DFT results

According to HSE06+D3, ordered GaSe₀.₆₂₅S₀.₃₇₅ in P3m1 has a calculated smallest direct gap of 2.064 eV.

At the HSE06+D3(BJ) level, Ti2N2BrI in Pmm2 shows a calculated smallest direct gap of 0.690 eV.

According to HSE06+D3, CO₂ phase III (uniaxially strained by +1.2% along [100]) has a calculated smallest direct gap of 8.739 eV and a harmonic mean of the directional hole effective masses of 3.088 m₀.

At the HSE06 level, Zn₃STe₂ in Imm2 shows a calculated smallest direct gap of 2.038 eV.

At the LDA (VWN)+SOC level, Pb₃Mg₂S₃Se₂ in R3̄m shows a calculated smallest direct gap of 0.569 eV.

At the HSE12 level, Hg2CdSTe2 in I-4m2 (on the lattice of Hg2ZnSTe2) shows a calculated smallest direct gap of 0.945 eV.

According to r2SCAN+rVV10, WLi₂S₄ in I4̄2m has a calculated smallest direct gap of 2.353 eV.

At the HSE06 level, Pb₄SSe₂Te in C2/m (ε_biax = +1.5% in the (001) plane) shows a calculated smallest direct gap of 0.856 eV.

According to HSE06, SnCd₂Cu₄SiS₂Se₆ in Cm (uniaxially strained by +1% along [001]) has a calculated smallest direct gap of 1.216 eV, an E_strained − E_unstrained of 0.456 meV atom⁻¹ and a uniaxial normal stress (compression negative) of 0.748 GPa.

At the r2SCANh level, SnCd₂Pb₂S₅ in I4mm (ε_biax = +1% in the (110) plane) shows a calculated smallest direct gap of 1.272 eV.

At the HSE06+D3(BJ) level, C₅H₅Cl₃Ti in P2₁/m (at 2 gigapascals) shows a calculated smallest direct gap of 3.752 eV.

According to HSE06, SnSe in I4/m (ε_biax = -0.8% in the (001) plane) has a calculated smallest direct gap of 1.745 eV. In the lab, unstrained SnSe (orthorhombic layered Pmcn, Pnma) shows a smallest direct gap of 1.05 eV (300 K, polarised white-light reflection/transmission).

According to HSEsol, C18H14O2S2 in P-1 (at 4 GPa) has a calculated smallest direct gap of 1.437 eV.

At the DD-r2SCANH level, SiCl₄ in I4̄3m (at 1 gigapascals) shows a calculated smallest direct gap of 10.03 eV.

According to HISS, C₁₀H₁₀Br₄N₂Pt in C2/m (lattice fixed to that of C₁₀H₁₀Cl₄N₂Pt) has a calculated smallest direct gap of 2.378 eV.

According to HSE06, α-cristobalite GeO₂ in P4₁2₁2 (uniaxially strained by -0.8% along [110]) has a calculated smallest direct gap of 5.333 eV and a harmonic mean of the directional hole effective masses of 2.649 m₀. Experimentally, unstrained GeO2 (rutile, P42/mnm) has a band gap of 4.68 eV (10 K, optical absorption).

According to HSE06, LaScO2Se in Cmcm (+1.2% uniaxial strain along [100]) has a calculated smallest direct gap of 3.167 eV, an E_strained − E_unstrained of 1.066 meV atom⁻¹ and a uniaxial normal stress (compression negative) of 1.706 GPa.

At the evGW@r2SCAN level, InNbO4 in P2/c (+1.5% uniaxial strain along [010]) shows a calculated smallest direct gap of 5.508 eV and a median photon energy of the optical transitions of 9.576 eV.

At the HSE06+D3 level, C₇H₉N in Fdd2 shows a calculated smallest direct gap of 5.328 eV.

At the QSGW level, PbHfSr₂O₆ in R3 shows a calculated smallest direct gap of 5.451 eV.

At the PBEsol level, Cu₆RbCsSe₄ in Cm (remark: doubtful: the gap is so narrow that the bands may be crossed or inverted) shows a calculated smallest direct gap of 0.070 eV.

According to r2SCAN, Na₂GeSSe₂ in Cmc2₁ has a calculated smallest direct gap of 2.438 eV.

At the LC-ωPBE level, AsTe₂ in C2/m (uniaxially strained by -3% along [100]) (remark: doubtful: the k-points may have missed a band edge, or a crossing of bands) shows a calculated smallest direct gap of 5.892 eV.

According to DD-RSH-CAM, C2H6N4Se2 in P21/c (at 4.5 GPa) has a calculated smallest direct gap of 2.480 eV.